DFT results

[r2SCAN] tetragonal TaNb3Ru4 (space group I4/mmm): average volume per atom = 16 Å^3/atom
[MACE-MPA-0 (machine-learned potential)] tetragonal ErFe2B2 (space group I4/mmm): average volume per atom = 12 Å^3/atom [experimental value: volume = 11.60 Å³/atom (diffraction)]
[r2SCAN] monoclinic WCr5 (space group C2/m): average volume per atom = 12 Å^3/atom
[HSE06] monoclinic CdZnS2 (space group Cm): average volume per atom = 23 Å^3/atom
[PET-OMat-S (machine-learned potential)] orthorhombic TiRh6Au2 (space group Immm): average volume per atom = 15 Å^3/atom
[HSE06] tetragonal Y10FeNiTe8 (space group P4/m): average volume per atom = 28 Å^3/atom
[PBEsol] NbPtSi (space group Pnma): average volume per atom = 15 Å^3/atom [experimental value: volume = 15.00 Å³/atom (diffraction)]
[r2SCAN+D3(BJ)-ATM] PtAu4Ag4 (space group I4/mmm): average volume per atom = 17 Å^3/atom